First-principles data

DFT (PBEsol) run on B2 RuSc finished: volume = 15.9 Å³/atom [observed: volume 16.43 Å³/atom (diffraction)]
r2SCAN meta-GGA run on Ti2CS (P63/mmc), at 2.5 GPa finished: volume = 12.3 Å³/atom [observed: Ti2CS (P63/mmc) at ambient pressure: volume 12.49 Å³/atom (diffraction)]
PBEsol+D3(BJ) run on antifluorite Na2Te finished: computed band gap = 2.20 eV
DFT (PBEsol) run on epsilon-FeSi (P213), at 16 GPa finished: bulk modulus = 313 GPa [observed: FeSi (B20, P213) at ambient pressure: bulk modulus 173 GPa (ultrasonic spectroscopy)]
r2SCAN meta-GGA run on Ga3Ni2 (P-3m1), -1% biaxial strain in the (0001) plane (remark: doubtful) finished: energy relative to the unstrained cell = 2.622 meV/atom
rVV10 run on B2NP (I-42d), +1% biaxial strain in the (110) plane finished: computed band gap = 2.48 eV
r2SCAN meta-GGA run on MgO finished: computed band gap = 5.73 eV [observed: band gap 8.0 eV (rock-salt, approximate value)]
r2SCAN meta-GGA run on AlCu2Ti (Fm-3m), at 16 GPa finished: density of states within about 0.2 eV of the Fermi level = 0.374 states/eV per atom, mean Fermi velocity = 5.500 10⁵ m/s